Calculated properties

crystal & space group & functional & result & experimental value \\
\hline
TiGe$_{2}$ (titanium digermanide) & #180 & LDA & volume 15 Å3/atom & TiGe2 (Fddd): volume = 15.97 Å³/atom (diffraction) \\
LaPdGa2Si & Imm2 & HSE06 & ΔE$_{f}$ -0.9 eV per atom & - \\